monoclinic Nb3Os2CuSn3 (Cc, no. 9)
functional: HSE06
theoretical least direct gap: 0.94 eV

cubic CaTbAl4 (F-43m, no. 216)
functional: BEEF-vdW
density: 4.11 g/cm³
states at Fermi level: 0.56 per eV per atom

tetragonal ThCoGa3 (I4mm, no. 107)
functional: LDA
magnetic moment: 0.00 μB per atom

monoclinic Ca2SmNi2 (001) (C2/m, no. 12)
functional: PET-MAD, on structures that it relaxed and DFT didn't
remark: on (001), nearest to Ni
barrier to splitting adsorbed N2 by a learned potential, which relaxed the structures: 0.24 eV
transition-state energy for splitting N2 by a learned potential, which relaxed the structures: -1.53 eV
energy of N2's fragments side by side by a learned potential, which relaxed the structures: -2.87 eV

cubic tungsten carbide (100) (Fm-3m, no. 225)
functional: r2SCAN+rVV10
surface energy: 1.28 J/m²
expt.: WC (P-6m2): mean surface energy = 2.8 J/m²

tetragonal BaLa2ZnO5 (I4/mcm, no. 140)
functional: r2SCAN
magnetic moment: 0.00 μB per atom

UFe2As2 (I4/mmm)
functional: r2SCAN
largest atomic moment: 2.81 μB
magnetisation: 1.09 T
size of the spin polarisation at Fermi level: 21 %
lead of parallel spins over the best other order: 15 meV per magnetic atom

monoclinic Ba2PtAg (10-2) (P21/m, no. 11)
functional: r2SCAN
work function: 2.33 eV

rhombohedral lithium zirconium chloride (R-3, no. 148)
functional: r2SCAN+rVV10
magnetic moment: 0.00 μB per atom

10-µm-thick 3C-GaP drift layer with a doping concentration of 1 × 10¹⁶ cm⁻³
functional: PBEsol
energy above the binaries: 0.0 meV per atom

rhombohedral Nd4Ni2PbSb3 (R3m, no. 160)
functional: r2SCAN
formation energy: -0.96 eV per atom

Cu/Pt(111) with an interlayer of Ir
functional: VASP (RPBE)
d-band centre: -2.08 eV
lowest exchange energy with the second layer: -0.02 eV
height of OH above the scaling line: -0.57 eV
overpotential of oxygen reduction: 1.89 V

orthorhombic thorium diarsenide (Pnma, no. 62)
functional: r2SCAN+rVV10
volume: 24.0 Å³ per atom
expt.: ThAs2 (P4/nmm): volume = 23.86 Å³/atom (diffraction)

tetragonal AgZn2AlSe4 (I-42m, no. 121)
functional: G0W0@r2SCAN
theoretical band gap by G0W0: 2.55 eV

orthorhombic LaTbNi2Si4 (Amm2, no. 38)
functional: r2SCAN
volume: 17.1 Å³ per atom

strained hBN (ε = (−0.5%, 0%)) containing the substitutional defects C_B at (1,2), C_N at (0,1), O_N at (0,2) and Be_B at (1,1)
functional: ΔSCF with r2SCAN
triplet above the ground state: 2.93 eV